Calculated properties

FeLuNO (#123); PET-OMat-S (machine-learned potential); C44 79.70 GPa; Poisson's ratio νH in the Hill approximation 0.248; speed of sound (longitudinal, polycrystalline) 5.653 km/s; transverse sound velocity vt of the polycrystalline aggregate 3.271 km/s; elastic Debye temperature θD 469.1 K
ordered AlP0.25As0.75 (#160), biaxially strained by +2% in the (0001) plane; PET-OMAD-S (machine-learned potential); V/N 23 Å³ per atom
chalcopyrite BeSiN2 (I-42d); r2SCAN; lowest optical phonon frequency at Γ (imaginary shown as negative) 457.1 1/cm; average κL at 300 K 168.4 W/m·K; lattice thermal conductivity perpendicular to the c axis at 300 K 158.4 W/m·K; c-axis lattice thermal conductivity at 300 K 188.3 W/m·K; direction-averaged lattice contribution to the thermal conductivity at 300 K with every element isotopically pure 175.9 W/m·K
fcc platinum; r2SCAN; N(E) within ~0.2 eV of EF 1.746 states/eV per atom; ⟨vF⟩ 4.386 10⁵ m/s; Drude ħω_p (rms average over x, y and z) 8.862 eV; directionally averaged resistivity–mean free path product 3.598 10⁻¹⁶ Ω m² [experimental value: plasma energy = 5.15 eV (Drude fit by eye to infrared optical constants)]
NiLaAs (#109); PBEsol; V/N 20 Å³ per atom
Cu2AlTi (#129), using the TiNiCu2 cell parameters; r2SCAN; N(E) within ~0.2 eV of EF 0.479 states/eV per atom
LiCa (#221); HSE12s+SOC; N(E) within ~0.2 eV of EF 0.686 states/eV per atom; ⟨vF⟩ 7.380 10⁵ m/s
Ir2CaSiGe (#107), biaxially strained by -1% in the (100) plane; HSE06; V/N 17 Å³ per atom
CsCuCdTe2 (Cmme); HSE06; calculated minimum vertical band gap 2.940 eV
LaSbS2F2 (#31), biaxially strained by +2.25% in the (001) plane; r2SCAN; lowest optical phonon frequency at Γ (imaginary shown as negative) -85.35 1/cm; average high-frequency dielectric constant 5.696; isotropically averaged refractive index n(λ → ∞) 2.387
Zn3PbTeS3 (#6); PBEsol (remark: doubtful); reciprocal of the direction-averaged inverse hole effective mass 1.113 m_0
AgNaO2 (#15); r2SCAN+D3(BJ); V/N 14 Å³ per atom